Cs2PbC14Bi6 [P-3] was studied in r2SCAN+rVV10, where its elastic shear modulus equals 32 GPa and its Young's modulus equals 81 GPa.

Within r2SCAN meta-GGA, ScZr2V3N3 [Pmmn] is found to have a ρ of 6.17 g cm⁻³, a decomposition energy ΔEd (compound minus competing phases) of 15 meV atom⁻¹, a cohesive energy of 6.24 eV atom⁻¹ and a total density of states (TDOS) at EF of 0.36 per eV per atom.

Within HSE06 hybrid DFT, BaSrYTaO6 [Pc] is found to have a computed band gap Eg of 5.32 eV.

Be13C5N2 [Pnnm] was studied in r2SCAN meta-GGA, where its volume per atom equals 6.8 Å³/atom.

Within r2SCAN+U, MgO [Fm-3m] is found to have a volume per atom of 9.3 Å³/atom. When MgO (Fm-3m) is measured, the volume is 9.34 Å³/atom (diffraction).

Within r2SCAN meta-GGA, ZnTa4S8 [P63/mmc] is found to have a net spin moment of 0.00 μ_B/atom.

Sc23MoSe24S24 [P1] was studied in r2SCAN meta-GGA, where its volume per atom equals 21.4 Å³/atom.

Within r2SCAN with spin-orbit coupling, K8Tl3Ta2O6F9 [I4mm] is found to have a valence-band-edge spin splitting calculated with r²SCAN of 0.000 meV, a r²SCAN linear spin-splitting constant α_VBM of 0.08 eV Å, a Rashba contribution to the spin texture at the valence band edge (r2SCAN) of 77 %, a r2SCAN share of the spin texture along one axis near the VBM of 92 % and an overall single-axis fraction of the VBM spin texture (r2SCAN) of 50 %.

Ag5Hf2F13 [P-1] was studied in r2SCAN+rVV10, where its volume per atom equals 12.6 Å³/atom.

Within r2SCAN meta-GGA, Y5Co3 [Cmcm] is found to have a ρ of 5.40 g cm⁻³, a decomposition energy ΔEd (compound minus competing phases) of 51 meV atom⁻¹, a cohesive energy of 4.38 eV atom⁻¹ and a total density of states (TDOS) at EF of 0.60 per eV per atom.

chalcopyrite Ga0.5Al0.5N was studied in a search for surface states (r2SCAN) (remark: may differ on a face or cut of like energy), where its computed energy range of the band gap covered by surface states equals 0.68 eV, its computed energy by which filled surface states extend into the bandgap equals 0.32 eV and its computed energy depth to which empty surface states extend into the bandgap equals 0.36 eV.

YB3O6 [P2_1] was studied in r2SCAN meta-GGA, where its net spin moment equals 0.00 μ_B/atom.

An interstitial H atom in w-BAs was studied in the study of a defect (r2SCAN, against HSE06's band edges), where its formation energy of the defect with the Fermi level at mid-gap, under growth conditions that favour it equals 2.64 eV.

Cu4Al3 (010) [Cmcm] was studied in r2SCAN meta-GGA, where its E_surf equals 1.14 J/m².

Within r2SCAN+rVV10, TiNb2Se6 [P-3m1] is found to have a volume per atom of 22.2 Å³/atom.

LiV6O7 [R-3] (double counting: following, kelvin: 600) was studied in r2SCAN+DMFT at 600 K, paramagnetic, where its band gap of the paramagnetic state from DMFT equals 0.0 eV, its maximum single-axis long-lived local moment of the paramagnetic phase from DMFT equals 2.63 μ_B and its max. local √⟨m_z²⟩ (DMFT) equals 2.77 μ_B.

Within r2SCAN meta-GGA, YNiGa3Ge [I4mm] is found to have a net spin moment of 0.00 μ_B/atom.

Within r2SCAN meta-GGA, Sr3Pr4O9 [C2/m] is found to have a ΔHf of -3.30 eV atom⁻¹.

Within evGW0 from r2SCAN, BiAlTeO6 [P312] is found to have a smallest direct gap from eigenvalue self-consistent GW0 of 4.93 eV.

Within HSE06 with spin-orbit coupling, Ag2PbAl2Sn3S8 [P21] is found to have a difference between the minimum direct gap and the fundamental gap (HSE06+SOC) of 0.13 eV.

Li2HgCl4 [Fd-3m] was studied in r2SCAN+rVV10, where its net spin moment equals 0.00 μ_B/atom.

Within r2SCAN+U, Zn3V2O8 [P2_1/c] is found to have a volume per atom of 13.3 Å³/atom.

Within r2SCAN meta-GGA, Sr3SiO5 [I4/mcm] is found to have a computed minimum direct band gap of 4.68 eV.

Within r2SCAN meta-GGA, Ba3Pd8Hg [R3m] is found to have a B0 of 89 GPa.

The (111) surface of Ni3As5 [Cmc21] (slab: large) was studied in r2SCAN meta-GGA, where its hydrogen adsorption energy calculated with the r²SCAN functional equals -0.14 eV, its *CO adsorption energy ΔE from r2SCAN equals -1.18 eV and its E_ads(H) − E_ads(CO) (r²SCAN) equals 1.04 eV.

Within DFT (PBEsol), WPt [P4/mmm] is found to have a volume per atom of 15.1 Å³/atom.

Within r2SCAN meta-GGA, Pt7RhO15F (0001) [P3_1] is found to have an E_surf of 1.39 J/m².

Within r2SCAN meta-GGA, Cr2Zr2SiO12 [C2/c] is found to have a ΔHf of -2.64 eV atom⁻¹.

Within r2SCAN meta-GGA, an interstitial H atom in ScTaN2 [P6_3/mmc] is found to have an interstitial hydrogen binding energy of -1.61 eV, an effective volume of one added hydrogen atom of 2.9 Å3 and a total magnetic moment of the cell with one extra H atom relative to the pristine cell of 0.00 μ_B.

Within r2SCAN meta-GGA, NaAg2Te2 [P-3m1] is found to have a ΔHf of -0.38 eV atom⁻¹.

Within r2SCAN meta-GGA, LiHf6Zr10O29N [P1] is found to have a B0 of 189 GPa.

The (211) surface of B2 HfCo [Pm-3m] was studied in r2SCAN meta-GGA, where its E_surf equals 2.46 J/m².